Calculated properties

formula, symmetry, case, method, remark, result, measured
Si-doped polar orthorhombic ZrO2 (Pca2₁) with Si on 6.25% of cation sites, -, "stress-free, one quasi-random Zr30Si2O64 cell", LDA, not checked against measurements, a 5.237 Å; lattice constant b 5.004 Å; unit-cell parameter c 5.011 Å, -
BaPtGe3, I4mm, -, r2SCAN, -, lattice constant a 4.593 Å; c-axis length 10.269 Å, "a = 4.564, c = 10.234 Å (293 K, diffraction)"